[r²SCAN+U+rVV10] rhombohedral K2CdNiCl6 [#166]: volume = 25.2 Å³/atom
[r2SCAN meta-GGA] tetragonal Na2SrTa2O7 [#139]: volume = 13.3 Å³/atom
[r2SCAN meta-GGA] LaZn2 [P63/mmc]: volume = 20.8 Å³/atom [measured: LaZn2 (Imma): volume 23.00 Å³/atom (diffraction)]
[r²SCAN+rVV10] monoclinic FrAg5Cl6 [#12]: volume = 24.8 Å³/atom
[r2SCAN meta-GGA] CaHfTaIr2 [I-4m2]: volume = 21.2 Å³/atom
[r2SCAN meta-GGA] orthorhombic Y3RhIr2Zn2In [#38]: volume = 19.6 Å³/atom
[r2SCAN meta-GGA] monoclinic Cs2Mo7O22 [#15]: volume = 15.8 Å³/atom [measured: volume 15.30 Å³/atom (diffraction)]
[r²SCAN+rVV10] orthorhombic ErSCl [#59]: volume = 25.7 Å³/atom
[r²SCAN+U] rhombohedral BaSr7MnFe7O24 [#160]: volume = 11.5 Å³/atom
[r2SCAN meta-GGA] Mg2Pd3Hg [Cmmm]: volume = 16.3 Å³/atom
[r²SCAN+rVV10] Tl3SeAt [R-3m]: volume = 35.6 Å³/atom
[r²SCAN+rVV10] tetragonal K2MnSnTe4 [#121]: volume = 33.2 Å³/atom
[r2SCAN meta-GGA] tetragonal Hf2Zn2In [#127]: volume = 18.5 Å³/atom
[r2SCAN meta-GGA] monoclinic Zr4Fe2Al5 [#10]: volume = 18.1 Å³/atom
[r2SCAN meta-GGA] Zr2Ga3Al3 [Pmmm]: volume = 17.0 Å³/atom
[r²SCAN+rVV10] Ba3Pt2Bi7 [P2/m]: volume = 31.9 Å³/atom